Calculated properties

Compound, Symmetry, System, Functional, Remark, top zone-centre optical mode [cm-1], experimental value
delafossite CuGaO2, R-3m, +0.8% uniaxial strain along [0001], r2SCAN meta-GGA, without LO-TO splitting, 714, "unstrained CuGaO2 (rhombohedral delafossite, R-3m): highest zone-centre phonon = 729 cm⁻¹ (Raman spectroscopy)"
Ag2 In2 Mg1 Sr1, #164, -, PET-MAD-S 1.6 (machine-learned potential), without LO-TO splitting, 175, -
Ca2 Cu1 Ga1 Rh1, #44, -, HSE06 hybrid DFT, without LO-TO splitting, 232, -
1T-PtTe2, -, "(0001) biaxial strain, ε = -2.4%", DFT (PBEsol), doubtful: it relaxed to a cell whose proportions differ from the given one's by over 8%; without LO-TO splitting, 178, -
B2 Ba2 Cd1 O6, #12, "+3% [010] uniaxial strain, lateral dimensions fixed", DFT (PBEsol), without LO-TO splitting, 1203, -
Ba2 I2 Te1, #166, -, r2SCAN+rVV10, without LO-TO splitting, 121, -
As1 Ga2 In2 P3, #35, -, DFT (PBEsol), without LO-TO splitting, 332, -
F5 Fr1 Ge2, #139, -, DFT (PBEsol), without LO-TO splitting, 237, -
As4 Be1 Hg1 Pb2, #121, in the unit cell of BeHgSn2As4, DFT (PBEsol), without LO-TO splitting, 532, -
Lu1 Pd1, #63, in the unit cell of YPd, DFT (PBEsol), without LO-TO splitting, 139, -
In2 O8 Sb1 W1, #65, -, SevenNet-0 (machine-learned potential), without LO-TO splitting, 815, -
Ba1 Br6 La1 Na1, #143, -, DFT (PBEsol), without LO-TO splitting, 142, -